Simulation summary

Task: estimate the DFT-PBEsol result for Ag₆InSn (P4/mmm, tetragonal) (under biaxial strain of -1.5% in the (001) plane).
Answer: density of states within about 0.2 eV of the Fermi level 0.297 states/eV per atom and mean in-plane stress, positive in tension -1.079 GPa

Task: estimate the PBE+D3(BJ) result for Ti₄S₇Te (Pm, monoclinic) (under biaxial strain of +1% in the (001) plane).
Answer: lattice constant a 5.868 Å, lattice constant b 3.326 Å, lattice constant c 12.03 Å, density 3.843 g/cm³, mean distance to the nearest neighbour 2.428 Å and shortest distance from Ti to its first shell of neighbours 2.346 Å

Task: estimate the DFT-PBEsol result for In₂AlGaP₄ (P3m1, trigonal).
Answer: formation energy -0.3 eV/atom

Q: What does PET-OMat-S (machine-learned potential) give for Hf₄N₃ (I4/mmm, tetragonal) (+1.5% [001] uniaxial strain)?
A: The energy relative to the unstrained cell is 2.963 meV/atom and the uniaxial stress, positive in tension is 4.783 GPa.

Task: estimate the PBE0@PBE result for InTaO₄ (Cmmm, orthorhombic) (under biaxial strain of -1% in the (100) plane).
Answer: calculated smallest direct gap 5.009 eV

As measured, unstrained AlN (adamantine, P63mc) has a band gap of 6.2 eV (300 K).
Q: What does PBEsol+D3 give for wurtzite AlN (P63mc) (-1.6% uniaxial strain along [0001])?
A: The calculated smallest direct gap is 4.292 eV.

In the lab, NaNbO3 (Pbcm) shows a volume of 11.92 Å³/atom (diffraction).
Q: What does CHGNet 0.3.0 (machine-learned potential) give for tetragonal NaNbO₃ (P4/mbm, tetragonal)?
A: The volume is 12 Å³/atom.

Q: What does Stillinger-Weber (force field) give for Zn₅S₄Te (I4̄m2, tetragonal)?
A: The elastic constant C44 is 23.88 GPa, the Poisson's ratio (Hill average) is 0.363, the longitudinal speed of sound in a polycrystal is 5.263 km/s, the transverse speed of sound in a polycrystal is 2.443 km/s and the elastic Debye temperature is 293.8 K.

Q: What does vdW-DF2 give for Pd₂Au₃Ag (C2/m, monoclinic) (under biaxial strain of -0.5% in the (001) plane)?
A: The density of states within about 0.2 eV of the Fermi level is 0.366 states/eV per atom, the energy relative to the unstrained cell is 0.611 meV/atom and the mean in-plane stress, positive in tension is -0.647 GPa.

Q: What does DFT-PBE give for ZrWO4 (Pc)?
A: The density is 8.305 g/cm³, the mean distance to the nearest neighbour is 2.060 Å, the lattice constant a is 5.091 Å, the lattice constant b is 5.074 Å, the lattice constant c is 5.374 Å and the β of the conventional cell is 102.4 °.

Q: What does DFT-PBEsol give for Co₂Pd₃Si₁₀ (I4/mmm, tetragonal) (fixed Co₂Ni₃Si₁₀ cell)?
A: The density of states within about 0.4 eV of the Fermi level is 0.151 states/eV per atom.

Q: What does DFT-PBE give for ScBSb₂ (P3m1, trigonal)?
A: The volume is 23 Å³/atom.

Task: estimate the DFT (LDA) result for InGa₃N₄ (Pm, monoclinic).
Answer: mean electron effective mass 0.10 m_e

Experiment gives LiPt2 (Fd-3m) a = 7.6 Å (diffraction).
Task: estimate the DFT-PBE result for LiPt₂ (Fd3̄m, cubic).
Answer: density 12.85 g/cm³, mean distance to the nearest neighbour 2.779 Å, lattice constant a 7.432 Å and mean distance from the Li site to its 16 nearest neighbours 3.115 Å

Task: estimate the DFT-PBE result for CsKWF₆ (F4̄3m, cubic).
Answer: density of states within about 0.2 eV of the Fermi level 1.630 states/eV per atom

Q: What does DFT-PBEsol give for Mo2AsP (P-6m2)?
A: The elastic constant C13 is 163.6 GPa, the elastic constant C33 is 459.9 GPa, the elastic constant C44 is 173.0 GPa, the Drude plasma energy (mean over directions) is 5.291 eV, the Drude plasma energy (in the basal plane) is 4.923 eV and the Drude plasma energy (along c) is 5.959 eV.

When NaMnF4 (P21/c) is measured, the ordered moment is 3.5 μB (for Mn, 4 K, neutron powder diffraction).
Task: estimate the PBE+U result for NaMnF₄ (P2₁/c, monoclinic).
Answer: largest spin moment on one atom 3.860 μB

Task: estimate the DFT-PBEsol result for ZnV₂O₆ (C2, monoclinic) (under biaxial strain of +2.25% in the (001) plane) (remark: doubtful).
Answer: volume 14 Å³/atom

Task: estimate the DFT-PBEsol result for MoAg (Cmmm, orthorhombic).
Answer: lowest optical phonon at the zone centre (negative if imaginary) 127.7 cm⁻¹

Q: What does PET-OMAD-S (machine-learned potential) give for Hf₄C₃N (Cmmm, orthorhombic)?
A: The bulk modulus is 240 GPa.

Q: What does DFT-PBEsol give for RuPt (P-6m2) (+3% biaxial strain in the (11-20) plane, other dimensions held)?
A: The density of states within about 0.2 eV of the Fermi level is 1.535 states/eV per atom, the mean Fermi velocity is 3.349 10⁵ m/s, the energy relative to the unstrained cell is 50.47 meV/atom and the mean in-plane stress, positive in tension is 17.89 GPa.

Q: What does DFT-PBEsol give for LiInO2 (R-3m) (-0.75% uniaxial strain along [0001])?
A: The volume is 11 Å³/atom.

Task: estimate the DFT-PBE result for ZnGa₂Se₄ (I4̄, tetragonal) (fixed ZnIn₂Se₄ cell).
Answer: mean distance to the nearest neighbour 2.519 Å and mean distance from the Ga site to its 4 nearest neighbours 2.511 Å

Q: What does DFT-PBEsol give for Ga₂AlPAs₂ (I4̄m2, tetragonal) (+0.75% [100] uniaxial strain)?
A: The volume is 22 Å³/atom.